| formula | symmetry | system | measured | method | result |
|---|---|---|---|---|---|
| CdClI | C2/m | - | - | hybrid DFT (HSE06) | computed minimum direct band gap 3.574 eV |
| C₂H₆Br₂SSe | P2₁/c | - | - | rVV10 | computed minimum direct band gap 1.939 eV |
| C₄H₉NO₂Se | P1̄ | +1% uniaxial deformation along [010] | - | DFT (LDA) | computed minimum direct band gap 3.870 eV |
| C₁₀H₄Br₂N₄S₄ | P2₁/c | pressure: 3 GPa | - | r2SCAN+D3(BJ) | computed minimum direct band gap 1.354 eV |
| LiAgB2S4 | I-4 | - | - | hybrid DFT (HSE06) | computed minimum direct band gap 3.471 eV; hole effective mass (harmonic mean over directions) 1.020 m_e |
| SeOH₂ | Pca2₁ | pressure: 1.5 GPa | - | rev-vdW-DF2 | computed minimum direct band gap 1.932 eV |
| chalcopyrite CuGaSe₂ | - | [110]–[001] shear strain: +2.4% | unstrained CuGaSe2 (I-42d): band gap = 1.63 eV | GLLB-SC | computed minimum direct band gap 1.019 eV |
| Li2NaTaSe2S2 | Fmm2 | - | - | hybrid DFT (HSE06) | computed minimum direct band gap 3.486 eV; hole effective mass (harmonic mean over directions) 1.154 m_e |
| ZnIn2SnN4 | Pm | - | - | HSEsol | computed minimum direct band gap 0.518 eV |
| PbMg4SSe4 | R3m | - | - | hybrid DFT (HSE06) | computed minimum direct band gap 2.620 eV |
| Sr3Bi2O8 | R-3m | - | - | mTASK | computed minimum direct band gap 2.808 eV |
| C₄H₅N₃O₂ | P1 | - | - | DFT (r2SCAN) | computed minimum direct band gap 2.431 eV |
| cubic NaNbO₃ | - | - | NaNbO3 (Pbcm): smallest direct gap = 4.45 eV (295 K, spectroscopic ellipsometry) | HISS | computed minimum direct band gap 4.599 eV |
| Sr₃Sc₄O₉ | R3 | using the Sr₃Lu₄O₉ cell parameters | - | hybrid DFT (HSE06) | computed minimum direct band gap 5.017 eV |
| Mg2ZrPbO6 | R3 | +3% biaxial strain in the (0001) plane | - | RS-DDH | computed minimum direct band gap 4.100 eV |
| C6H6N2O2Se | P-1 | - | - | HSE06+D3(BJ) | computed minimum direct band gap 3.478 eV; hole effective mass (harmonic mean over directions) 2.484 m_e |
| LaYO₂Te | I4mm | -0.8% isotropic strain within the (001) plane | - | hybrid DFT (HSE06) | computed minimum direct band gap 3.079 eV; hole effective mass (harmonic mean over directions) 0.450 m_e; total energy per atom referenced to zero strain 1.596 meV/atom; average in-plane stress (tensile positive) -1.565 GPa |
| Mg₂Hg₂SSe₃ | R3m | -0.75% uniaxial deformation along [11̄00] | - | hybrid DFT (HSE06) | computed minimum direct band gap 0.920 eV; total energy per atom referenced to zero strain 0.000 meV/atom; uniaxial stress (tension positive) -0.365 GPa |
| coronene (C₂₄H₁₂) | - | - | C24H12 (P21/c): optical gap = 2.8 eV (film, 100 nm, electron energy-loss spectroscopy) | HISS | computed minimum direct band gap 3.320 eV |
| AgGa4AlSe8 | P-42m | on the lattice of AgIn4AlSe8 | - | hybrid DFT (HSE06) | computed minimum direct band gap 1.279 eV |
| TiMo₂S₈ | P3̄m1 | using the ZrMo₂S₈ cell parameters | - | HSE06+D3(BJ) | computed minimum direct band gap 0.746 eV |
| CS₁₄ | R3̄m | -1.5% isotropic strain within the (0001) plane | - | M06-2X | computed minimum direct band gap 6.123 eV |
| HBr | P6₃/mmc | - | - | rev-vdW-DF2 | computed minimum direct band gap 0.991 eV |
| NaInGa₄Se₈ | P4̄2m | - | - | PBEsol0 | computed minimum direct band gap 2.397 eV |